Calculated properties

CdZnTe2 (P-4m2) | PBE | volume: 32.8 Å³ per atom
CuPd3 (Pm-3m) | PBE | volume: 14.6 Å³ per atom
ordered Hf0.5Ti0.5O2 (P2/c) | PBEsol | volume: 12.6 Å³ per atom
In2GaTe3 (Immm) | LDA | volume: 27.3 Å³ per atom
Hf2Sn2S3Se5 (Cm) | r2SCAN+D3(BJ) | volume: 24.8 Å³ per atom
ordered Hf0.5Ti0.5N (P4/mmm) | PBEsol | volume: 10.5 Å³ per atom
Al4PAsSb2 (R3m) | PBE | volume: 26.1 Å³ per atom
L12 TaCo3 (Pm-3m) | PBE | volume: 12.1 Å³ per atom [measured: volume = 12.36 Å³/atom (diffraction)]
ordered Ga0.2In0.8Sb (Imm2) | PBEsol | volume: 33.4 Å³ per atom
ordered Hg0.5Zn0.5S (P6_3mc) | PBEsol | volume: 22.1 Å³ per atom
Li3In2CoO6 (C2/m) | PBEsol | volume: 10.0 Å³ per atom
FeCoPd (P3m1) | MACE-MPA-0 (machine-learned potential) | volume: 13.1 Å³ per atom
Na4TaSb3O12 (P-1) | SevenNet-0 (machine-learned potential) | volume: 11.9 Å³ per atom
ZrGeHf4O12 (I222) | r²SCAN | volume: 22.7 Å³ per atom
InAl2As3 (P3m1) | PBEsol | volume: 24.6 Å³ per atom
Cd2Al3InO8 (R-3m) | MACE-MPA-0 (machine-learned potential) | volume: 11.6 Å³ per atom
NbWO4 (P21/c) | PBE | volume: 10.7 Å³ per atom
Al3GaP3As (Amm2) | GFN1-xTB (tight binding) | volume: 21.7 Å³ per atom
BiSb3Te6 (Cm) | PBE+D3(BJ) | volume: 31.3 Å³ per atom
K4AgAuAs2 (C2/m) | PET-OMAD-S+D3(BJ) (machine-learned potential) | volume: 26.4 Å³ per atom
TiVCo6N2 (Fm-3m) | PBEsol | volume: 10.2 Å³ per atom
Ni3RuSi8 (Pm-3m) | PBE | volume: 13.8 Å³ per atom
Pd (Fm-3m) | PBE | volume: 15.3 Å³ per atom [measured: volume = 14.71 Å³/atom (diffraction)]
FeCo3PdNi3 (P-4m2) | EAM (force field) | volume: 11.7 Å³ per atom